DFT results

Formula  Space group  System  Functional  Remark  Result  experimental value
SrNd3N  No. 221  -  PBEsol  -  E_form -0.4 eV atom⁻¹  -
L11 PtCu  R-3m  -  MS1  -  theoretical bandgap energy 0.0 eV  -
Ni2Te  No. 63  (010) plane strained biaxially by +1.5%, remaining dimensions unchanged  rMS-RPBEl  -  DOS near EF (about ±0.2 eV) 1.100 states/eV per atom  -
SrSc2O4  Ama2  +1% biaxial strain in the (010) plane  HSE06+BSE  -  refractive index n at 589 nm with electron-hole interaction 1.947  -
Pt2PdRh3O6  No. 12  -  PBEsol+DMFT  -  largest lasting magnetic moment of any d shell in the paramagnetic regime 0.098 μB; maximum equal-time d-shell moment 1.030 μB; quasi-particle mass in units of the bare band mass 1.067  -
SrTaO3  Imma  -  LDA  -  E_form -3.5 eV atom⁻¹  -
Hf2CS  No. 166  -  PET-MAD-S 1.6 (machine-learned potential)  without LO-TO splitting  highest optical phonon frequency at Γ 596 1/cm  -
WBaAs3  No. 12  4.5 GPa  r²SCAN  -  a-axis lattice constant 16.88 angstrom; b lattice parameter 4.519 angstrom; cell parameter along the c axis 7.056 angstrom; density ρ 6.830 g cm⁻³; mean distance to the closest neighbouring atom 2.559 angstrom; shortest center-to-vertex distance in the As coordination polyhedron 2.360 angstrom  -
CuLaOTe  No. 129  in the AcCuOTe lattice  PBEsol  doubtful  mean high-frequency relative permittivity 9.293; long-wavelength index of refraction (isotropic average) 3.048  -
ZnPdLuYO6  No. 146  -  r²SCAN  -  E_form -2.4 eV atom⁻¹  -
Bi2Mn2Ba  No. 139  0.5 GPa  SOGGA  -  DOS near EF (about ±0.2 eV) 0.158 states/eV per atom; maximum local spin moment 3.667 μB  Bi2Mn2Ba (ThCr2Si2-type, I4/mmm) at ambient pressure: ordered moment 3.83 μB (single crystal, for Mn, 4 K, single-crystal neutron diffraction)
MoTiN  No. 74  -  SevenNet-l3i5 (machine-learned potential)  doubtful: it relaxed to a cell whose proportions differ from the given one's by over 8%  bulk modulus B0 228 GPa  -
chalcopyrite GaCuTe2  -  [100] axis strained uniaxially by +3%  HSE06  -  lowest ω_opt(Γ) (< 0 if imaginary) 57.62 1/cm  -
NiFePt2Ca4N2  No. 139  (001) in-plane biaxial strain of +0.8%  r2SCAN+rVV10  -  DOS near EF (about ±0.2 eV) 0.252 states/eV per atom; DOS spin polarization near EF 58.49 %; maximum local spin moment 2.211 μB  -
Pt2WS6  No. 12  -  SCAN+rVV10  -  atomic volume 20 A^3/atom  -
cubic CaSiO3 perovskite  -  -  r2SCAN+D3(BJ)  -  mean high-frequency relative permittivity 3.545; long-wavelength index of refraction (isotropic average) 1.883; Δn (ne − no) 0.000  CaSiO3 (phase not stated): refractive index 1.63 (powder); CaSiO3 (wollastonite, triclinic, P-1): size of the birefringence 0.014 (at 589 nm, natural mineral)
Co4N  No. 221  [111] axis strained uniaxially by +1%  r²SCAN  -  atomic volume 10 A^3/atom  -
MoWZr2  No. 99  -  PBEsol  without LO-TO splitting  highest optical phonon frequency at Γ 233 1/cm  -
WMoTa10  No. 12  -  optB88-vdW  doubtful: it includes the strain energy of another functional's geometry  mixing enthalpy with respect to P2/m Ta5Mo and P2/m Ta5W 0.275 meV atom⁻¹  -
AlGaCu2Se4  No. 82  +1.8% [110]/[001] shear strain  DD-r2SCANH  -  theoretical bandgap energy 1.8 eV  unstrained CuAl0.5Ga0.5Se2 (alloy): band gap 2.21 eV (single crystal, 10 K, from A exciton series, wavelength-modulated reflectivity)
Rb3Tl2InO6  C2/m  on the lattice of Cs3Tl2InO6  r²SCAN  -  theoretical smallest direct gap 1.349 eV  -
Hg5S3Se2  No. 160  -  PBEsol  -  C44 12.82 GPa; VRH Poisson's ratio 0.377; vL (polycrystal) 3.120 km/s; polycrystalline transverse sound velocity 1.386 km/s; Debye temperature from elastic wave velocities 155.8 K  -
BiAgCaSr  No. 216  -  r²SCAN  without LO-TO splitting  highest optical phonon frequency at Γ 143 1/cm  -
Y2Ag2Te3Se  Cm  -  r²SCAN  -  reciprocal of the direction-averaged inverse hole effective mass 0.396 mₑ; frequency of the highest optical mode at Γ in the computed cell 174.4 1/cm; mixing enthalpy with respect to P-421m YAgSe2 and P-421m YAgTe2 6.241 meV atom⁻¹  -